DFT results

Task: estimate the LDA result for trigonal Sn<sub>3</sub>Pb<sub>3</sub>S<sub>4</sub>Se<sub>2</sub> (space group #156) (+2% axial strain in the [0001] direction).
Answer: V/N 25 Å3/atom

Task: estimate the HSE06 result for ZnSnBi2 (space group I-42d) (+0.75% uniaxial strain along [001]).
Answer: calculated VBM–CBM gap 0.0 eV

Q: What does AFQMC give for 3C-carborundum (space group #216)?
A: The V/N is 10 Å3/atom.
In experiments on it, the volume is 10.35 Å³/atom (diffraction).

Task: estimate the PBEsol result for tetragonal GaBN<sub>2</sub> (space group #115).
Answer: incompressibility 265 GPa

Task: estimate the r²SCAN result for orthorhombic GaAlCo<sub>8</sub>La<sub>2</sub> (space group #71).
Answer: enthalpy of formation -0.1 eV per atom

Task: estimate the HSE06 result for rhombohedral V<sub>2</sub>NbS<sub>3</sub> (space group #155) (remark: doubtful: it includes the strain energy of another functional's geometry).
Answer: excess enthalpy over a mechanical mixture of P-6m2 NbS and P-6m2 VS 33.00 meV per atom

Q: What does PET-OMat-S (machine-learned potential) give for Al2Ir (space group C2/m)?
A: The polycrystalline shear modulus in the Voigt-Reuss-Hill approximation is 59.48 GPa, the isotropic Young's modulus in the Voigt–Reuss–Hill (VRH) scheme is 151.7 GPa, the Poisson's ratio ν<sub>H</sub> in the Hill approximation is 0.275, the polycrystalline longitudinal sound velocity is 4.580 km/s, the transverse acoustic velocity v<sub>T</sub> in polycrystalline form is 2.550 km/s and the Debye temperature (elastic) is 343.6 K.

Q: What does r²SCAN give for tetragonal thallium indium telluride (space group #140)?
A: The V/N is 34 Å3/atom.
Measurements on TlInTe2 (I4/mcm) find a volume of 32.38 Å³/atom (diffraction).

Task: estimate the optB88-vdW result for tetragonal InNiAu<sub>2</sub> (space group #139).
Answer: V/N 17 Å3/atom

Task: estimate the r²SCAN result for In4GaP2Sb3 (space group R3m) (+2% biaxial strain in the (0001) plane).
Answer: perpendicular strain ε<sub>⊥</sub> along the (0001) normal -1.121 %

Q: What does r²SCAN give for Pb6S5Se (space group P-3m1) (remark: doubtful)?
A: The harmonic mean of the directional hole effective masses is 0.148 mₑ.

Q: What does HSE06 give for tetragonal PbAg<sub>2</sub>SiTe<sub>4</sub> (space group #121)?
A: The enthalpy of formation is -0.2 eV per atom.

Q: What does PBEsol give for CaAgSn3 (space group I4mm) (remark: without LO-TO splitting)?
A: The maximum zone-center phonon frequency (no LO-TO splitting) is 187 cm-1.

Q: What does DD-r2SCANH give for orthorhombic ZnMg<sub>3</sub>O<sub>4</sub> (space group #47) (at p = 12 GPa)?
A: The calculated VBM–CBM gap is 7.0 eV.

Task: estimate the PBEsol+D3(BJ) result for monoclinic NaKH<sub>4</sub>N<sub>2</sub> (space group #6).
Answer: CBM effective mass 0.43 mₑ

Task: estimate the evGW0@r2SCAN result for triclinic PCl<sub>2</sub>Br (space group #1) (lattice fixed to that of AsCl<sub>2</sub>Br).
Answer: calculated VBM–CBM gap 4.8 eV